Co4Al3Ge in P4/mmm, tetragonal, ε_biax = -2% in the (001) plane
functional: MACE-MPA-0 (machine-learned potential)
lowest Γ-point phonon frequency excluding acoustic modes (imaginary reported as negative): 112.7 cm^-1

NbWMo4 in Cmm2, orthorhombic
functional: HSE12
computed Eg: 0.00 eV

Pb2TeBr2 in R-3m, rhombohedral, using the Pb2SeBr2 cell parameters
functional: DFT (LDA)
remark: without LO-TO splitting
ω_max(Γ): 155 cm^-1

MgZn2S2Se in P3m1, +0.5% biaxial strain in the (0001) plane
functional: DFT-PBEsol
(0001) out-of-plane strain: -0.356 %

rhombohedral perovskite BiAlO3, ε_biax = +0.8% in the (11-20) plane
functional: optB88-vdW
strain-induced change in total energy: 1.170 meV/atom
half-trace of the in-plane stress tensor (compression negative): 2.024 GPa

Co2PtNi in I4/mmm, tetragonal, ε_biax = -3% in the (100) plane
functional: DFT-r2SCAN
remark: without LO-TO splitting
ω_max(Γ): 261 cm^-1

NiAgTe in P4/nmm
functional: DFT (LDA)
V/N: 17.3 Å3/atom

LaTiN2 in R-3m, rhombohedral
functional: DFT-HSE06
ΔHf: -1.42 eV/atom

NaInSe2 in I-42d, tetragonal
functional: DFT-r2SCAN
low-frequency dielectric constant: 7.9

SrCrF6 in R-3m, rhombohedral
functional: SOGGA11
net magnetic moment μ: 0.25 μ_B/atom

Cs2GeF6 in Fm-3m
functional: DFT-r2SCAN
V/N: 20.0 Å3/atom
expt.: volume = 20.18 Å³/atom (diffraction)

CsClF in I4/mmm, tetragonal
functional: DFT (LDA)
V/N: 26.0 Å3/atom

Sc2PdCuAl4 in Amm2, orthorhombic
functional: DFT-HSE06
computed Eg: 0.00 eV

SrRhSn in P4/nmm, tetragonal, +3% [110] uniaxial strain
functional: MACE-MPA-0 (machine-learned potential)
strain-induced change in total energy: 3.544 meV/atom
uniaxial stress (+ tensile, − compressive): 1.381 GPa

Ba2GaSbO6 in Fm-3m
functional: AK13
signed birefringence (nε − nω): 0.000

chalcopyrite silver indium sulfide in I-42d, tetragonal
functional: DFT-HSE06
ΔHf: -0.55 eV/atom

CGe5Si2 in Pmm2, orthorhombic
functional: GFN1-xTB (tight binding)
near-Fermi-level density of states (DOS, window half-width ≈ 0.2 eV): 0.044 states/eV per atom

FeCo4Al3 in P4/mmm
functional: DFT-PBEsol
ΔHf: -0.46 eV/atom

Pb6CdSe7 in I4/mmm, tetragonal, ε_biax = +0.5% in the (110) plane
functional: GW (G0W0@r2SCAN)
computed minimum direct band gap: 0.969 eV

ordered LiAlSe0.5Te1.5 in P3m1, trigonal
functional: r2SCAN+rVV10
computed Eg: 0.00 eV

Ti2RhPtGa2 in P-6m2, +1.6% biaxial strain in the (0001) plane
functional: LAK
near-Fermi-level density of states (DOS, window half-width ≈ 0.2 eV): 0.515 states/eV per atom

Sr2Pt2Al in Immm, orthorhombic
functional: OFR2
near-Fermi-level density of states (DOS, window half-width ≈ 0.2 eV): 0.424 states/eV per atom

MgZn3Se3Te in Pmm2
functional: DFT-r2SCAN
conduction-band effective mass: 0.14 m₀

ordered Hf0.5Ti0.5SeTe in P-3m1, trigonal, +1% [11-20] uniaxial strain
functional: rVV10
lowest Γ-point phonon frequency excluding acoustic modes (imaginary reported as negative): 26.42 cm^-1